[HSEsol] Al3B2P3As2 (R3m), biaxial ε∥ = +0.75%, (0001) plane (remark: without LO-TO splitting): ω_max(Γ) = 765 cm⁻¹
[r2SCAN] SnGeSi4 (P3m1), +1.6% uniaxial deformation along [0001] (remark: without LO-TO splitting): ω_max(Γ) = 481 cm⁻¹
[PBEsol] CaZnGa2Al intermetallic (I-4m2), +3% biaxial (001) strain at constant perpendicular cell length (remark: without LO-TO splitting): ω_max(Γ) = 258 cm⁻¹
[PBEsol] magnesium mercury oxide Mg5HgO6 (P2/m) (remark: without LO-TO splitting): ω_max(Γ) = 610 cm⁻¹
[HSE06] Hf2WSn3 intermetallic (R-3m) (remark: without LO-TO splitting): ω_max(Γ) = 300 cm⁻¹
[HSE06] KTlAu4Nb2S8 (Pm) (remark: without LO-TO splitting): ω_max(Γ) = 437 cm⁻¹
[rVV10] SO3 (P21/c), biaxial ε∥ = +3%, (010) plane (remark: without LO-TO splitting): ω_max(Γ) = 1426 cm⁻¹
[PBEsol] Pd2AuAl3 intermetallic (P4/mmm) (remark: without LO-TO splitting): ω_max(Γ) = 317 cm⁻¹
[PET-OMAD-S (machine-learned potential)] InAl2P2As (Cm) (remark: without LO-TO splitting): ω_max(Γ) = 432 cm⁻¹
[HSE06+D3(BJ)] tetradymite (Bi2Te2S) (R-3m) (remark: without LO-TO splitting): ω_max(Γ) = 208 cm⁻¹
[r2SCAN] calcium tin fluoride CaSnF6 (P312), at 16 GPa (remark: without LO-TO splitting): ω_max(Γ) = 661 cm⁻¹
[HSE06] scandium palladium arsenide ScPd5As (P4/mmm) (remark: without LO-TO splitting): ω_max(Γ) = 242 cm⁻¹
[PBEsol] Hg3PI3 (Pm) (remark: without LO-TO splitting): ω_max(Γ) = 338 cm⁻¹
[MACE-MPA-0 (machine-learned potential)] Hf2CrMn3 intermetallic (R-3m) (remark: without LO-TO splitting): ω_max(Γ) = 340 cm⁻¹
[HSE12] KNaTeBr4Cl2 (C2) (remark: without LO-TO splitting): ω_max(Γ) = 257 cm⁻¹
[PET-OMat-S (machine-learned potential)] CuSiP2 (P-4m2) (remark: without LO-TO splitting): ω_max(Γ) = 496 cm⁻¹
[r2SCAN] ordered Hf0.5Ti0.5GeO4 (Cm) (remark: without LO-TO splitting): ω_max(Γ) = 839 cm⁻¹
[PET-OMAD-S (machine-learned potential)] NaLi3Be2S4 (Cm), at 2 GPa (remark: without LO-TO splitting): ω_max(Γ) = 616 cm⁻¹
[PBEsol] SrPtZn intermetallic (P63/mmc) (remark: without LO-TO splitting): ω_max(Γ) = 201 cm⁻¹
[PBEsol] ordered Hg0.75Zn0.25S0.75Se0.25 (P3m1), lattice parameters set to Cd3ZnS3Se values (remark: without LO-TO splitting): ω_max(Γ) = 323 cm⁻¹
[vdW-DF3-opt1] rock salt SnTe, under uniaxial strain of -2.25% in the [001] direction, other dimensions fixed (remark: without LO-TO splitting): ω_max(Γ) = 48 cm⁻¹; vs observed: unstrained SnTe (rock salt, Fm-3m): zone-centre TO phonon = 3.2 meV (4 K)
[PBEsol] zircon (ZrSiO4), biaxial ε∥ = +1.5%, (110) plane (remark: without LO-TO splitting): ω_max(Γ) = 972 cm⁻¹; vs observed: unstrained ZrSiO4 (zircon, tetragonal, I41/amd): highest zone-centre phonon = 1008 cm⁻¹ (Raman spectroscopy)
[MACE-MPA-0 (machine-learned potential)] niobium manganese germanide Nb2Mn3Ge (R-3m) (remark: without LO-TO splitting): ω_max(Γ) = 259 cm⁻¹
[r2SCAN+D3(BJ)] hafnium titanium sulfide HfTi2S6 (R-3) (remark: without LO-TO splitting): ω_max(Γ) = 357 cm⁻¹
[PBEsol] K2CdGeS4 (I-4), lattice parameters set to K2CdGeSe4 values (remark: without LO-TO splitting): ω_max(Γ) = 344 cm⁻¹
[PBEsol] Na2Au2SnPbO4 (C2) (remark: without LO-TO splitting): ω_max(Γ) = 564 cm⁻¹
[PBEsol] copper silicide Cu4Si (Im-3m) (remark: without LO-TO splitting): ω_max(Γ) = 425 cm⁻¹
[PBEsol] calcium cadmium antimonide CaCd2Sb2 (P-3m1) (remark: without LO-TO splitting): ω_max(Γ) = 165 cm⁻¹
[r2SCAN] rubidium lithium vanadium oxide RbLi2VO4 (I-42m) (remark: without LO-TO splitting): ω_max(Γ) = 830 cm⁻¹
[PBEsol] ordered CuGa0.5Al0.5O2 (P-3m1), at 4 GPa (remark: without LO-TO splitting): ω_max(Γ) = 796 cm⁻¹
[HSE06] Ta4Nb3 intermetallic (P6/mmm) (remark: without LO-TO splitting): ω_max(Γ) = 323 cm⁻¹
[PET-OMat-S (machine-learned potential)] barium copper phosphide BaCuP (I41md) (remark: without LO-TO splitting): ω_max(Γ) = 282 cm⁻¹